Calculated properties

compound & symmetry & system & method & remark & result & expt. \\
\hline
ScPdIn$_{2}$ & P4/mmm & - & vdW-DF3-opt1 & doubtful & average DOS within approximately ±0.2 eV of the Fermi level 0.703 states/eV per atom & - \\
Be$_{2}$Cd$_{2}$ZnHgS$_{6}$ & Cm & applied [100]–[010] shear of +1.5% & r²SCAN & - & static ε$_{r}$ 10.8 & - \\
ScPd2Sb & I4/mmm & - & GGA-PBEsol & - & volume per atom 17.3 Å3/atom & - \\
CaAuSi & P$\bar{6}$m2 & - & HSEsol & doubtful: it relaxed to a cell whose proportions differ from the given one's by over 8% & volume per atom 19.9 Å3/atom & - \\
AgZn$_{2}$GaSe$_{4}$ & I$\bar{4}$2m & under uniaxial strain of +2.4% in the [110] direction & MS0 & - & calculated VBM–CBM gap 1.04 eV & - \\
Mg$_{5}$ZnTe$_{6}$ & P$\bar{3}$1m & - & r²SCAN & - & lowest q = 0 optical phonon frequency ν$_{opt}$ (minus sign if imaginary) 42.53 1/cm & - \\
Ti$_{2}$As & P4/nmm & fixed Sc$_{2}$As cell & MACE-MPA-0 (machine-learned potential) & without LO-TO splitting & highest phonon wavenumber at q = 0 (without LO–TO splitting) 186 1/cm & - \\
ZrV$_{4}$W & F$\bar{4}$3m & under an applied pressure of 6 GPa & HISS & - & average DOS within approximately ±0.2 eV of the Fermi level 0.923 states/eV per atom & - \\
δ-TaNO & - & - & PET-OMat-S (machine-learned potential) & - & relative energy E$_{rel}$ (reference: P21/c structure) 60.26 meV atom⁻¹ & - \\
CuAg & P$\bar{6}$m2 & fixed PdAg cell & LDA & - & average DOS within approximately ±0.2 eV of the Fermi level 0.319 states/eV per atom; mean carrier speed at the Fermi energy 11.18 10⁵ m/s & - \\
SrMgAg & P4/nmm & - & PET-OMAD-S (machine-learned potential) & - & volume per atom 27.5 Å3/atom & - \\
sodium metagallate & R$\bar{3}$m & under biaxial strain of +3% in the (0001) plane & r²SCAN & - & lowest q = 0 optical phonon frequency ν$_{opt}$ (minus sign if imaginary) 167.2 1/cm; one-third of the trace of the high-frequency dielectric tensor 3.412; n$_{∞}$ (orientational average) 1.847; birefringence Δn (n$_{e}$ − n$_{o}$) -0.213 & - \\
hexagonal iron monogermanide & - & - & r²SCAN+SOC & - & net spin moment 1.13 μB per atom & FeGe (cubic B20, P213): saturation moment per atom 0.5 μB \\
KMgBi & P4/nmm & at 4 GPa & QSGW & - & calculated VBM–CBM gap 1.78 eV & KMgBi (P4/nmm) at ambient pressure: band gap 0.02 eV (single crystal, 5.2 K, scanning tunnelling spectroscopy) \\
AgTaCu$_{2}$ & P$\bar{6}$m2 & - & HSE & without LO-TO splitting & highest phonon wavenumber at q = 0 (without LO–TO splitting) 204 1/cm & - \\
BaSrMgMoO$_{6}$ & F$\bar{4}$3m & under an applied pressure of 10 GPa & CHGNet 0.3.0 (machine-learned potential) & - & volume per atom 12.4 Å3/atom & - \\
ZnHgSeTe & P3m1 & - & PET-OMAD-S (machine-learned potential) & - & bulk modulus B 48 GPa & - \\
BaLaZn$_{2}$Sb$_{2}$ & P$\bar{3}$m1 & - & PET-MAD-S 1.6 (machine-learned potential) & - & bulk modulus B 48 GPa & - \\
hafnon (hafnium orthosilicate) & - & under biaxial strain of +2% in the (001) plane & DSH & - & calculated VBM–CBM gap 8.55 eV & unstrained HfSiO4 (amorphous): band gap 6.0 eV \\
HfSn$_{2}$GeO$_{8}$ & Cmm2 & - & SevenNet-l3i5 (machine-learned potential) & - & lowest q = 0 optical phonon frequency ν$_{opt}$ (minus sign if imaginary) 102.2 1/cm & - \\
MgCdSi2As4 & I-4 & - & GGA-PBEsol & - & formation energy -0.20 eV/atom & - \\
AgO2 & Immm & on the lattice of LiO2 & r²SCAN & - & average DOS within approximately ±0.2 eV of the Fermi level 0.685 states/eV per atom; orientationally averaged unscreened plasma frequency 4.486 eV; direction-averaged ρλ 8.078 10⁻¹⁶ Ω m² & - \\
Lu4C2SbAs & P-6m2 & - & r²SCAN & - & formation energy -0.94 eV/atom & - \\
In4Al3N7 & R3m & - & RS-DDH & - & calculated min. direct gap 1.595 eV & - \\
BClBrI & P2$_{1}$/m & - & PET-OMat-S+D3(BJ) (machine-learned potential) & - & G$_{Hill}$ 2.82 GPa; aggregate Young's modulus Y (VRH) 7.25 GPa; ν (Hill average) 0.285 & - \\
Rb$_{2}$PoCl$_{6}$ & Fm$\bar{3}$m & - & r²SCAN+SOC & - & volume per atom 31.4 Å3/atom & - \\
Sc$_{3}$Ru$_{3}$Ge$_{2}$Si & P$\bar{6}$2m & - & SCAN & - & average DOS within approximately ±0.2 eV of the Fermi level 0.246 states/eV per atom & - \\
LaYW2N6 & Amm2 & - & GGA-PBEsol & - & v$_{t}$ (polycrystal) 2.876 km s⁻¹; θ$_{D}$ from the mean sound velocity 395.6 K & - \\
Ta$_{5}$V & P4/mmm & - & SevenNet-l3i5 (machine-learned potential) & - & lowest q = 0 optical phonon frequency ν$_{opt}$ (minus sign if imaginary) 51.60 1/cm & - \\
ordered Zr$_{2}$Sn$_{0.5}$Ge$_{0.5}$ & Imma & - & r²SCAN & without LO-TO splitting & highest phonon wavenumber at q = 0 (without LO–TO splitting) 252 1/cm & - \\
Sr$_{2}$PtH$_{4}$ & I4/mmm & under biaxial strain of -1% in the (001) plane & HSE & - & lowest q = 0 optical phonon frequency ν$_{opt}$ (minus sign if imaginary) 83.76 1/cm & - \\
Au3NbSe2Te2 & Cmm2 & - & r²SCAN & - & bulk modulus B 33 GPa & - \\